DFT results

HISS run on chalcopyrite cadmium silicon diarsenide in I4̄2d finished: computed smallest direct gap = 1.970 eV [measured: band gap 1.55 eV]
rMS-RPBEl run on IrPtGeSi in Pmc2₁ finished: computed band gap = 0.00 eV
PET-MAD-S 1.6 (machine-learned potential) run on Ta₂Pd in I4/mcm finished: bulk modulus = 195 GPa
G0W0+BSE run on Li₂LaAlO₄ in I4̄2m (remark: doubtful) finished: binding energy of the lowest direct exciton = 0.948 eV, energy of the lowest bright exciton = 6.229 eV, refractive index at 589 nm with excitons = 1.940
DFT-HSE06 run on TiTaWAg in P4mm (remark: doubtful: it includes the strain energy of another functional's geometry) finished: energy of formation = 0.13 eV per atom
r2SCAN+rVV10 run on PtTe in R3̄m finished: lowest optical phonon at the zone centre (negative if imaginary) = 88.93 cm⁻¹
DFT-PBEsol run on D019 AlZr₃ finished: density of states within about 0.2 eV of the Fermi level = 0.848 states/eV per atom
DFT-HSE06 run on ordered Cd₀.₂₅Mg₀.₇₅O in R3m finished: computed smallest direct gap = 2.599 eV, hole mass (harmonic mean over directions) = 1.288 m_e
DFT (LDA) run on MgAlIn₂ in I4̄m2, -1.5% biaxial strain in the (001) plane finished: computed band gap = 0.00 eV
SevenNet-0 (machine-learned potential) run on KLaZr₂O₆ in P4/mmm finished: lowest optical phonon at the zone centre (negative if imaginary) = -82.76 cm⁻¹
AM05 run on ScInZn₂Rh₂O₈ in C2/m (remark: doubtful: it includes the strain energy of another functional's geometry) finished: energy of mixing from ScZnRhO4 and InZnRhO4 in the Imma structure = 3.611 meV/atom
DFT-PBEsol run on Mg₃BeO₄ in P6₃mc finished: volume = 10.5 Å³ per atom
MACE-MPA-0 (machine-learned potential) run on Ba₆HfO₈ in Fm3̄m finished: energy of formation = -2.86 eV per atom
DFT-PBEsol run on Al₄NPSbAs in I4̄ (remark: without LO-TO splitting) finished: top optical phonon = 592 cm⁻¹
DFT-r2SCAN run on ordered CsBeP₀.₅As₀.₅ in P6̄m2 finished: energy of formation = -0.45 eV per atom
HSEsol run on ZrNbWPd in Immm, +1% uniaxial strain along [010] finished: volume = 16.9 Å³ per atom
DFT (LDA) run on Ni4Mg3In5 in P-43m, on the lattice of Pt4Mg3In5 finished: density of states within about 0.4 eV of the Fermi level = 0.564 states/eV per atom
DFT-r2SCAN run on Sr₃Al₂As₄ in C2/c, at 1.5 GPa finished: lattice constant a = 13.43 Å, lattice constant b = 10.39 Å, lattice constant c = 6.765 Å, density = 4.336 g/cm³, mean distance to the nearest neighbour = 2.658 Å, shortest distance from Sr to its first shell of neighbours = 3.045 Å [measured: Sr3Al2As4 (monoclinic, C2/c) at ambient pressure: density 4.259 g/cm³ (200 K, from X-ray cell)]
DFT-PBEsol run on Ti₂PtAu in Cmmm finished: bulk modulus = 192 GPa
DFT-r2SCAN run on ordered Sc₀.₄Ga₀.₄Al₀.₂N in R3m finished: energy of formation = -1.23 eV per atom
rVV10 run on SnSb₂Se₂Te₂ in R3m finished: energy of formation = -0.21 eV per atom
DFT-HSE06 run on In₃GaAl₂Sb₆ in Pmm2 finished: mean electron mass = 0.05 electron masses
HSE06+D3 run on Ga2TeSe in P-6m2, +1.2% uniaxial strain along [11-20] finished: lowest optical phonon at the zone centre (negative if imaginary) = 14.02 cm⁻¹
DFT-r2SCAN run on chalcopyrite CuAlSe2 in I-42d, -1% biaxial strain in the (100) plane finished: energy relative to the unstrained cell = 1.227 meV/atom, mean in-plane stress, positive in tension = -0.914 GPa